First-principles data

CoReAs2 (P63/mmc) by LDA -> formation energy 0.02 eV/atom
triclinic C14H4S12 (P-1), +2.4% biaxial strain in the (010) plane by rVV10 -> volume 15.6 Å³/atom; vs lab value: unstrained C14H4S12 (P-1): volume = 15.67 Å³/atom (292 K, diffraction)
monoclinic Sr2Ca2Ga3GeN4 (Pm) by MS-B86bl -> calculated band gap 0.00 eV
trigonal MoTi2Se3Te3 (P3m1) by SG4 (remark: doubtful: it includes the strain energy of another functional's geometry) -> formation energy -0.72 eV/atom
monoclinic AgCu2Sn4 (C2/m), on the lattice of NiCu2Sn4 by PET-OMat-S (machine-learned potential) -> shear modulus (Hill average) 14.22 GPa, Young's modulus (Hill average) 40.81 GPa, Poisson's ratio (Hill average) 0.435, longitudinal speed of sound in a polycrystal 3.772 km/s, transverse speed of sound in a polycrystal 1.281 km/s, elastic Debye temperature 161.3 K
trigonal Hg6TeS5 (P31m) by r²SCAN -> elastic constant C44 11.80 GPa, Poisson's ratio (Hill average) 0.380, longitudinal speed of sound in a polycrystal 3.115 km/s, transverse speed of sound in a polycrystal 1.371 km/s, elastic Debye temperature 152.4 K
orthorhombic Mn2Mo2Cr3Ru (Pmmm) by MACE-MPA-0 (machine-learned potential) (remark: without LO-TO splitting) -> highest zone-center phonon frequency 252 cm-1
GeSiC (I-4m2) by GFN1-xTB (tight binding) (remark: doubtful: the gap is so narrow that the bands may be crossed or inverted) -> calculated smallest direct gap 0.583 eV
cubic ScAlBr6 (Fm-3m), on the lattice of ScGaBr6 by MS2 -> mean electron effective mass 0.51 m_e
orthorhombic Hf4Fe4Cu2Rh2AlIn3 (Fmm2) by PBEsol+DMFT -> calculated band gap 0.00 eV
tetragonal Li3BiSe4 (I-42m) by PET-OMat-S (machine-learned potential) (remark: without LO-TO splitting) -> highest zone-center phonon frequency 338 cm-1
tetragonal CdHgOTe (P-4), +1.5% biaxial strain in the (001) plane, other dimensions held by GGA-PBEsol -> calculated band gap 0.00 eV
orthorhombic Ti3Rh6In2Sn (Immm) by GGA-PBEsol -> elastic Debye temperature 384.5 K
trigonal RbCoO6I (P312) by MACE-MPA-0 (machine-learned potential) (remark: without LO-TO splitting) -> highest zone-center phonon frequency 613 cm-1
rhombohedral Fe2Co2Pd3 (R3m), +1.6% biaxial strain in the (0001) plane by MACE-MPA-0 (machine-learned potential) -> volume 13.7 Å³/atom
Ni3Te4 (R-3m) by optB88-vdW -> density of states within about 0.2 eV of the Fermi level 0.741 states/eV per atom